Simulation summary

Zr5O2N (C2/c) by r²SCAN → ρ_calc 6.94 g cm⁻³, energy relative to competing phases 51 meV atom⁻¹, atomisation energy per atom 6.80 eV per atom, DOS(EF) 0.43 per eV per atom
L12 Al3Sc (111) surface by r2SCAN+rVV10 → E_surf 1.5 J m⁻²
Ag2Ba (P6/mmm), V_{Ba}⁰ center, barium-rich environment by r²SCAN → energy of formation 2.8 eV
chalcopyrite SnBeAs2 by r2SCAN with spin-orbit coupling → r2SCAN+SOC band gap 0.81 eV
SnMnZnO4 (P4_122), V_{Mn}⁰ center, manganese-rich environment by r2SCAN+U → energy of formation 3.4 eV
Cd5TeSe4 (I-4) by an optimally tuned hybrid with spin-orbit coupling → calculated band-gap energy 1.7 eV [lab value: CdSe0.8Te0.2 (alloy, P63mc): band gap = 1.56 eV (film, optical absorption)]
GaCdCuS3 (I-42d) by the study of doping limits (r2SCAN, against HSE06's band edges) → Fermi-level limit for hole doping, measured upward from the top of the valence band 0.33 eV, n-type doping limit below the CBM 0.36 eV, lesser of the p-type doping limit above EV and the n-type doping limit below EC 0.33 eV
orthorhombic BaSiO3 by HSE06 → net magnetization 0.0 μB per atom
GdCo12B6 (R-3m) by r²SCAN → shear modulus G 120 GPa, modulus of elasticity 303 GPa
ordered W0.25Mo0.75 (331) surface (Fm-3m) by r²SCAN → electron work function 4.2 eV
Nd6P4Te (Cmcm) by r²SCAN → elongation of the Wulff shape 1.03, flatness of the Wulff construction 1, proportion of the equilibrium particle surface occupied by the dominant facet type 55 %, weighted surface energy of the Wulff shape 0.78 J m⁻², ΔEf (5 nm particle) -1.459 eV per atom, equilibrium morphology sphericity 0.85
PrVO4 (I41/amd), (310) surface by r²SCAN → E_surf 0.7 J m⁻²
Sn2RuLu2 (C2/m) by r²SCAN → shear modulus G 40 GPa, modulus of elasticity 105 GPa
Ti7ZrCa8O24 (I4/m) by HSE06 → net magnetization 0.0 μB per atom
C40 CrSi2 (P6_222) by r2SCAN+rVV10 → shear modulus G 179 GPa, modulus of elasticity 422 GPa [lab value: shear modulus = 147 GPa, Young's modulus = 354.6 GPa (single crystal)]
NbCaO4 (P-1) by G₀W₀@r2SCAN → calculated G0W0 band gap 5.32 eV
zincblende AlP (110) surface (F-43m) by HSE06, as a correction to r2SCAN+rVV10 → HSE06 depth of the valence band maximum below the vacuum level 6.19 eV, EA (HSE06) 3.96 eV
brannerite-type V2ZnO6 by r²SCAN → average volume per atom 11 Å3/atom [lab value: V2ZnO6 (C2): volume = 11.07 Å³/atom (diffraction)]
MgAg2Zn (Fm-3m), (210) surface by r2SCAN+rVV10 → E_surf 1.3 J m⁻²
rocksalt MnO (Fm-3m) by r2SCAN+U → E_form -2.0 eV per atom [lab value: formation enthalpy = -385.22 kJ/mol (manganosite, 298 K, calorimetry)]
Hf2TaC2 (C2/c) by GGA-PBEsol → E_form -0.8 eV per atom
CuLaSb2 (112) surface (P4/nmm) by r2SCAN+rVV10 → E_surf 1.0 J m⁻²
TiNbOs (Cmcm), (151) surface by r²SCAN → E_surf 3.0 J m⁻²
BeCoTa4 (P4/mcc) by r²SCAN → ρ_calc 14.52 g cm⁻³, energy relative to competing phases 27 meV atom⁻¹, atomisation energy per atom 6.88 eV per atom, DOS(EF) 0.85 per eV per atom
BiPd40Mg8Sb7 (001) surface (I4/mmm) by r²SCAN → E_surf 1.4 J m⁻²
CsCl-type YSb (Pm-3m), nonmagnetic calculation by r²SCAN → ρ_calc 6.37 g cm⁻³, atomisation energy per atom 4.28 eV per atom, DOS(EF) 0.505 per eV per atom [lab value: YSb (Fm-3m): density = 5.97 g/cm³ (298 K), cohesive energy = 911 kJ/mol (heats of formation)]
ordered In0.5Ga0.5O (R-3m), H_{i} center by r²SCAN → relaxation volume Ω_rel of an interstitial hydrogen atom 11.2 Å³, change in total cell magnetisation on addition of one hydrogen atom 0.00 μB
ordered Mg0.75Zn0.25Se (I-42m) by r2SCAN+rVV10 → net magnetization 0.0 μB per atom
Cu3GeO4 (Pmn2_1) by r2SCAN+rVV10 (remark: the magnetic order is undecided) → net magnetization 0.1 μB per atom
Sc2O3 (R-3c), Mg_{i} center by the study of a defect (r2SCAN, against HSE06's band edges, with one trapped carrier's self-interaction removed) → E_form (mid-gap Fermi level, growth conditions favoring the defect) -1.07 eV, interstitial formation energy at mid-gap (elemental reference) -1.07 eV
ThSc2N3 (P-3m1) by r²SCAN → shear modulus G 116 GPa, modulus of elasticity 288 GPa
Al4Ni15V (115) surface (P4/mmm) by r²SCAN → *H2O adsorption energy ΔE from r2SCAN -0.81 eV, *NH3 adsorption energy ΔE from r2SCAN -1.13 eV, H2O adsorption energy minus NH3 adsorption energy with the r2SCAN meta-GGA functional 0.319 eV